Q: What does PBEsol give for Mn2NiCuSb2 in R3m?
A: The density of states N(E) averaged over approximately E_F ± 0.2 eV is 0.393 states/eV per atom, the spin polarization near the Fermi level is -4.50 % and the maximum local spin moment is 3.850 Bohr magnetons.

Q: What does PBE give for GaZn4CdOs2 in R-3m (8 GPa)?
A: The density of states N(E) averaged over approximately E_F ± 0.2 eV is 0.372 states/eV per atom.

Q: What does r2SCAN give for MgPdO2 in R-3m?
A: The density of states N(E) averaged over approximately E_F ± 0.2 eV is 1.275 states/eV per atom and the mean Fermi velocity ⟨v_F⟩ is 1.574 10⁵ m/s.

Task: estimate the LDA result for BiMn2SrO6 in I4mm (↑↓↑↓ spin stacking of (101) planes).
Answer: density of states N(E) averaged over approximately E_F ± 0.2 eV 0.379 states/eV per atom, spin polarization near the Fermi level 64.51 %, maximum local spin moment 2.620 Bohr magnetons and energy difference ΔE with respect to the ferromagnetically initialised state 117.8 meV per Mn atom

Q: What does AM05 give for Ni2PtFe in Pmma?
A: The density of states N(E) averaged over approximately E_F ± 0.2 eV is 0.812 states/eV per atom, the spin polarization near the Fermi level is -56.78 % and the maximum local spin moment is 2.965 Bohr magnetons.

Q: What does PBEsol give for Zr2GaAgO6 in P4/mmm?
A: The density of states N(E) averaged over approximately E_F ± 0.2 eV is 0.460 states/eV per atom.

Q: What does PBEsol give for TaHfO4 in R-3m?
A: The density of states N(E) averaged over approximately E_F ± 0.2 eV is 0.869 states/eV per atom.

Task: estimate the vdW-DF2 result for ZnTi4GeC2 in P-6m2.
Answer: density of states N(E) averaged over approximately E_F ± 0.2 eV 0.534 states/eV per atom

Task: estimate the PBE result for ordered Ta0.5Nb0.5C in P-6m2.
Answer: density of states N(E) averaged over approximately E_F ± 0.2 eV 0.460 states/eV per atom

Task: estimate the LDA result for Zr2NO in R-3m.
Answer: density of states N(E) averaged over approximately E_F ± 0.2 eV 0.371 states/eV per atom and mean Fermi velocity ⟨v_F⟩ 7.516 10⁵ m/s

Task: estimate the PBE+D3(BJ) result for ordered Zr0.5Ti0.5Se2 in P2/m (+3% isotropic strain within the (100) plane) (remark: doubtful).
Answer: density of states N(E) averaged over approximately E_F ± 0.2 eV 0.180 states/eV per atom

Q: What does PBE give for Sn2Cu5Ag in Pm (+2% (010) biaxial strain, out-of-plane dimension fixed) (remark: doubtful)?
A: The density of states N(E) averaged over approximately E_F ± 0.2 eV is 0.286 states/eV per atom.

Task: estimate the PBE result for HfWSiPd in Pmmm (same cell size and shape as HfWSiGe).
Answer: density of states N(E) averaged over approximately E_F ± 0.2 eV 0.602 states/eV per atom and mean Fermi velocity ⟨v_F⟩ 3.411 10⁵ m/s

Task: estimate the PBEsol result for Co2NiCu2Al5 in P4mm (+0.75% biaxial strain in the (001) plane).
Answer: density of states N(E) averaged over approximately E_F ± 0.2 eV 0.371 states/eV per atom, spin polarization near the Fermi level 11.31 %, maximum local spin moment 0.444 Bohr magnetons, total energy per atom referenced to zero strain 0.883 meV per atom and direction-averaged in-plane stress σ_ip (positive for tension) 1.544 GPa

Task: estimate the WC result for tetragonal perovskite SRO in I4/mcm.
Answer: density of states N(E) averaged over approximately E_F ± 0.2 eV 0.483 states/eV per atom, spin polarization near the Fermi level -28.58 % and maximum local spin moment 1.120 Bohr magnetons
Measurements on SrRuO3 (Pnma) find an ordered moment of 1.4 μB (for Ru, neutron powder diffraction).

Q: What does AM05 give for Ti (titanium) in Im-3m?
A: The density of states N(E) averaged over approximately E_F ± 0.2 eV is 2.297 states/eV per atom and the mean Fermi velocity ⟨v_F⟩ is 2.979 10⁵ m/s.